Sb10Se3 (R-3m) by PBE+D3(BJ) => energy of formation -0.1 eV/atom
anatase HfO2 by PBE (remark: without LO-TO splitting) => top optical phonon 639 cm-1; vs measured: HfO2 (P21/c): highest zone-centre phonon 773 cm⁻¹ (Raman scattering)
In2Ga2AlSb5 (C2221) by r2SCAN => density 5.305 g/cm³, mean distance to the nearest neighbour 2.707 Å, lattice constant a 6.308 Å, lattice constant b 31.60 Å, lattice constant c 6.312 Å
InBN2 (R3m) by PET-OMAD-S (machine-learned potential) => elastic constant C11 83.36 GPa, elastic constant C12 268.1 GPa, elastic constant C13 110.5 GPa, elastic constant C33 529.8 GPa, elastic constant C44 68.74 GPa
Pd4GeTi (P-6m2), at a pressure of 6 GPa by PBEsol => volume 14 Å³/atom
CSi3 (R3m), +1.2% equibiaxial strain in (0001) by PBEsol (remark: doubtful) => energy relative to the unstrained cell 2.139 meV/atom
MnCoNiSi (F-43m) by r2SCAN (remark: doubtful: it includes the strain energy of another functional's geometry) => energy of formation -0.5 eV/atom
TiMn4Al8 (I4/mmm) by MACE-MPA-0 (machine-learned potential) => shear modulus (Hill average) 71.70 GPa, Young's modulus (Hill average) 173.2 GPa, elastic constant C11 241.6 GPa, elastic constant C12 28.95 GPa, elastic constant C13 43.56 GPa, elastic constant C33 177.7 GPa
Hf2WSiC4 (P3m1), at a pressure of 6 GPa by PBEsol => density of states within about 0.2 eV of the Fermi level 0.461 states/eV per atom
half-Heusler MgAuSn (F-43m), at a pressure of 4.5 GPa by PBE => lowest optical phonon at the zone centre (negative if imaginary) 140.8 cm⁻¹
AuGaAlSb3 (Imm2) by PBEsol => density 6.351 g/cm³, mean distance to the nearest neighbour 2.648 Å, lattice constant a 4.283 Å, lattice constant b 4.289 Å, lattice constant c 18.76 Å, mean distance from the Au site to its 4 nearest neighbours 2.657 Å
Mg2CdHgTe4 (Cm), +1% biaxial strain in the (010) plane by PET-OMat-S (machine-learned potential) => volume 36 Å³/atom
SnMgO2 (P21/m) by PBEsol => energy of formation -1.9 eV/atom
HfTa2NbN4 (P-6m2), +3.6% equibiaxial strain in (0001) by r2SCAN => computed band gap 0.0 eV
GeSi2N4 (Pm), +3% biaxial strain parallel to (001), zero out-of-plane strain by PBE (remark: doubtful) => energy relative to the unstrained cell 29.85 meV/atom
rhombohedral K2Sn2O3 by GW (G0W0 from PBE) => computed band gap 2.0 eV
NaAgSc2Te4 (P4/mmm) by PET-OMAD-S (machine-learned potential) => bulk modulus 55 GPa
Ta3PdSi4 (Pm) by PBEsol => density 10.57 g/cm³, mean distance to the nearest neighbour 2.460 Å, lattice constant a 5.030 Å, lattice constant b 3.756 Å, lattice constant c 6.366 Å, β of the conventional cell 95.98 °
LaYTa2O8 (C2), +0.75% equibiaxial strain in (001) by PBE => energy relative to the unstrained cell 0.741 meV/atom, mean in-plane stress, positive in tension 1.182 GPa
HfGeSi2O8 (P3m1) by PBEsol => volume 21 Å³/atom
guanajuatite (Bi2Se3) by RPBE => computed smallest direct gap 0.988 eV; vs measured: Bi2Se3 (tetradymite type, R-3m): band gap 0.28 eV
pyrite-type CuS2, uniaxially strained by -3% along [111] by r2SCAN => computed band gap 0.0 eV; vs measured: unstrained CuS2 (pyrite, Pa-3): band gap 0 eV (a metal, no gap)
CdZn3Se2Te2 (Pm) by PET-OMAD-S (machine-learned potential) => lowest optical phonon at the zone centre (negative if imaginary) 37.57 cm⁻¹
Ga6AlN7 (C2/m) by PBE (remark: doubtful) => mean electron mass 0.24 m_e
Cr2AsBr2I (Pmm2), fixed Cr2PBr2I cell by r2SCAN+rVV10 => density of states within about 0.2 eV of the Fermi level 0.305 states/eV per atom, spin polarisation near the Fermi level 84.52 %, largest spin moment on one atom 3.353 μB
TaZn2 (Fd-3m), on the lattice of HfZn2 by PET-OMat-S (machine-learned potential) => bulk modulus 103 GPa
Cs2AgYCl6 (Fm-3m) by PBE0@PBE => computed smallest direct gap 6.756 eV
SrPd2As2 (I4/mmm), +1% equibiaxial strain in (001) by PBE => computed band gap 0.0 eV; vs measured: unstrained SrPd2As2 (ThCr2Si2 type, collapsed tetragonal, I4/mmm): band gap 0 eV (a metal, no gap)
MgZnHfSnO6 (R3), uniaxially strained by -1.2% along [0001] by PET-MAD-S 1.6 (machine-learned potential) => volume 11 Å³/atom
NbCo2 (Fd-3m) by PBEsol => Poisson's ratio (Hill average) 0.286, longitudinal speed of sound in a polycrystal 6.748 km/s, transverse speed of sound in a polycrystal 3.697 km/s, elastic Debye temperature 532.6 K; vs measured: Debye temperature 495 K (MgCu2 type, calorimetric, extrapolated to 0 K)
YSc2InN4 (I4/mmm), +0.75% uniaxial strain along [100] by LAK => computed band gap 1.2 eV
BaAlSiH (P3m1) by optB88-vdW => energy of formation -0.5 eV/atom